Calculated properties

r²SCAN predicts that a neutral Se interstitial in tetragonal Pb4 S1 Se3 (P4/mmm) (32-atom simulation cell) has a theoretical width of the largest electronic gap close to EF of 0.559 eV and a theoretical HOMO-LUMO energy gap ΔEHL of 0.559 eV.
LDA predicts that Tl-site Hg in rhombohedral F6 Ga1 Tl1 (R-3) (1 out of 4) has a theoretical width of the largest electronic gap close to EF of 2.140 eV and a theoretical HOMO-LUMO energy gap ΔEHL of 0.000 eV.
r²SCAN+rVV10 predicts that Se-site P (site 4 of 4) in rhombohedral Mo1 Se4 W1 (R3m) (1 out of 16) has a theoretical width of the largest electronic gap close to EF of 0.711 eV and a theoretical HOMO-LUMO energy gap ΔEHL of 0.000 eV. Experiment gives Mo0.5W0.5Se2 (monolayer, P63/mmc) an optical gap of 1.65 eV (monolayer, 12 K, photoluminescence).
HSE06 predicts that orthorhombic Ge1 Si11 (Fmm2) has a theoretical width of the largest electronic gap close to EF of 0.792 eV and a theoretical HOMO-LUMO energy gap ΔEHL of 0.792 eV.
r²SCAN+D3(BJ) predicts that a neutral H interstitial in rhombohedral H1 Ta1 Te2 (R3m) (28-atom simulation cell) has a theoretical width of the largest electronic gap close to EF of 1.263 eV and a theoretical HOMO-LUMO energy gap ΔEHL of 0.000 eV.
r²SCAN gives ZnGa2O4 (I41/amd) a theoretical width of the largest electronic gap close to EF of 3.178 eV and a theoretical HOMO-LUMO energy gap ΔEHL of 3.178 eV.
vdW-DF gives Rh substituting for Ni in Ni2GeO4 (Fd-3m) (1 in 8) a theoretical width of the largest electronic gap close to EF of 0.348 eV and a theoretical HOMO-LUMO energy gap ΔEHL of 0.000 eV.
PBEsol gives Zn-site Hg (site 2 of 4) in 8H-ZnS (P6_3mc) (dopant: Hg, 3.12%) a theoretical width of the largest electronic gap close to EF of 1.886 eV and a theoretical HOMO-LUMO energy gap ΔEHL of 1.886 eV. Measurements on undoped ZnS (8H, P63mc) find a band gap of 3.83 eV.
HSE06 predicts that a neutral Zn vacancy (site 2 of 2) in monoclinic O4 Rb2 Zn3 (C2/c) (36-atom simulation cell) has a theoretical width of the largest electronic gap close to EF of 2.219 eV, a theoretical HOMO-LUMO energy gap ΔEHL of 0.297 eV, a net μ_spin per cell of 2 μB and a largest atomic spin magnetic moment of 0.546 μB.
DD-PBE0 predicts that a neutral Pt vacancy in tetragonal F6 Li2 Pt1 (P4_2/mnm) (36-atom simulation cell) (remark: doubtful: the cell, or its vacuum, may be too small for this result) has a theoretical width of the largest electronic gap close to EF of 2.506 eV.
DD-r²SCANH gives Sn-site Se in ilmenite ZnSnO3 (1 out of 8) a theoretical width of the largest electronic gap close to EF of 3.431 eV and a theoretical HOMO-LUMO energy gap ΔEHL of 3.431 eV. In the lab, undoped ZnSnO3 (R-3) shows an optical gap of 3.7 eV (at an unstated temperature, by optical absorption).
LDA predicts that a neutral Rb vacancy in rhombohedral Cs2 Cu1 K2 Rb1 Sb2 (R-3m) (32-atom simulation cell) has a theoretical width of the largest electronic gap close to EF of 0.841 eV and a theoretical HOMO-LUMO energy gap ΔEHL of 0.000 eV.